Simulation summary

Compound & Symmetry & Case & experimental value & Method & Atomic volume [Å³ per atom] \\
\hline
Co2Ti3O8 & C2/m & - & - & r2SCAN meta-GGA & 11 \\
Sn2InCuO6 & #146 & uniaxially strained by -1.5% along [0001] & - & DFT (PBEsol) & 12 \\
VTe2 (vanadium(IV) telluride) & #187 & NSP calculation & VTe2 (C2/m): volume = 24.47 Å³/atom (diffraction) & rev-vdW-DF2 & 25 \\
CdCuAgSiTe4 & #82 & +1.6% isotropic strain within the (001) plane & - & PET-OMat-S (machine-learned potential) & 31 \\
InAu8 & #139 & - & - & DFT-LDA & 17 \\
AlGaIr4Ni2 & #123 & - & - & MACE-MPA-0 (machine-learned potential) & 13 \\
MgHg2ZnTe4 & Pmm2 & -2% uniaxial strain along [001] & - & optB88-vdW & 34 \\
Sc3Ga2N5 & #139 & - & - & DFT (PBEsol) & 11 \\